DFT results

When strontium yttrium oxide (SrY<sub>2</sub>O<sub>4</sub>) (space group Pnma, orthorhombic) is calculated with GGA-PBEsol, the calculated energy gap is 3.67 eV. Experiment gives it a band gap of 6.1 eV (vacuum-ultraviolet reflectance).

We ran HSE06 hybrid DFT on YPd6Ga (space group P4/mmm) and found that its calculated energy gap is 0.00 eV.

We ran GGA-PBEsol on Ba1 Sr1 Te4 Ti1 (space group P2<sub>1</sub>/m, monoclinic) and found that its maximum zone-centre vibrational frequency of the computational cell is 315.1 1/cm.

When Zr4InAl (space group P-6m2) is calculated with HSE12, the density of states within about 0.2 eV of the Fermi energy is 0.698 states/eV per atom, the G<sub>Hill</sub> is 57.76 GPa, the VRH Young's modulus is 147.3 GPa, the C11 is 189.6 GPa, the C12 is 102.0 GPa and the C13 is 49.69 GPa.

We ran HSE03 on Al2 In1 P3 (space group P3m1, trigonal) and found that its calculated energy gap is 1.77 eV.

We ran GGA-PBEsol on Ba2 Ge1 Zn1 (space group Fm-3m, cubic) (remark: without LO-TO splitting) and found that its ω<sub>max</sub>(Γ) is 111 1/cm.

When NbWAl (space group Imma) is calculated with r2SCAN meta-GGA, the density of states within about 0.2 eV of the Fermi energy is 0.614 states/eV per atom, the free-carrier plasma energy averaged over all directions is 3.612 eV and the direction-averaged ρλ is 15.18 10⁻¹⁶ Ω m².

We ran GGA-PBEsol on Au2 Cl2 Cs1 I1 (space group P2<sub>1</sub>/m, monoclinic) and found that its cell volume per atom is 30.3 A^3/atom.

When C3 Nb1 Ti2 W3 (space group P3m1, trigonal) is calculated with revTPSS (remark: doubtful: it includes the strain energy of another functional's geometry), the E<sub>form</sub> is -0.45 eV per atom.

We ran GGA-PBEsol on Al3 P4 Sb1 (space group P3m1, trigonal) and found that its E<sub>form</sub> is -0.26 eV per atom.

We ran r2SCAN0 on galena (lead sulfide) (space group Fm-3m, cubic) ((111) biaxial strain, ε = +1%) and found that its calculated minimum vertical band gap is 1.661 eV, its E<sub>strain</sub> is 1.219 meV/atom and its average in-plane stress (σ<sub>xx</sub> + σ<sub>yy</sub>)/2 (tensile > 0) is 0.854 GPa. In experiments on unstrained PbS (rocksalt, Fm-3m), the smallest direct gap is 0.41 eV (300 K).

When CoMn (space group Pm-3m) is calculated with vdW-DF, the density of states within about 0.2 eV of the Fermi energy is 0.888 states/eV per atom, the ⟨v<sub>F</sub>⟩ is 3.186 10⁵ m/s, the spin polarization near the Fermi level is 83.41 % and the max. atomic spin moment m<sub>s</sub> is 2.961 μ_B.

When Ge4 Hf1 Ta1 (space group C2/m, monoclinic) is calculated with GGA-PBEsol, the Debye characteristic temperature from elastic data is 381.6 K.

When Al1 Ga2 In2 N5 (space group R3m, rhombohedral) is calculated with r2SCAN meta-GGA, the calculated minimum vertical band gap is 0.863 eV.

We ran HSE12s on WSn3S6Te2 (space group P3m1) (on the lattice of WMo3S6Te2) and found that its calculated energy gap is 0.00 eV.

When As1 Bi1 La3 Sb1 (space group C2/c, monoclinic) (P = 1.5 GPa) is calculated with GGA-PBEsol (remark: without LO-TO splitting), the ω<sub>max</sub>(Γ) is 154 1/cm.

We ran HISS on Cd3 Mg2 Se2 Te3 (space group R3m, rhombohedral) and found that its conduction-band effective mass is 0.16 m0.

We ran PBEsol+D3(BJ) on Cl1 H1 I1 K1 (space group Pm, monoclinic) and found that its E<sub>form</sub> is -1.18 eV per atom.

When C1 Ir1 La1 Si1 (space group P4/nmm, tetragonal) is calculated with MACE-MPA-0 (machine-learned potential), the cell volume per atom is 17.4 A^3/atom.

When HfTiNbIn (space group P4mm) is calculated with MACE-MPA-0 (machine-learned potential), the cell volume per atom is 19.9 A^3/atom.

When Ba4TeO3 (space group Pm-3m) is calculated with HSE06 hybrid DFT (remark: doubtful: it includes the strain energy of another functional's geometry), the E<sub>form</sub> is -1.92 eV per atom.

When Si1 Te1 Y2 (space group I4<sub>1</sub>/amd, tetragonal) is calculated with MACE-MPA-0 (machine-learned potential), the E<sub>form</sub> is -1.10 eV per atom.

When CdCuOS (space group P4/nmm) (-0.75% biaxial strain in the (100) plane) is calculated with TM, the density of states within about 0.2 eV of the Fermi energy is 0.253 states/eV per atom.

We ran HISS+SOC on Ca1 In1 Li2 (space group Fm-3m, cubic) (using the CaAu<sub>2</sub>In cell parameters) and found that its calculated energy gap is 0.00 eV.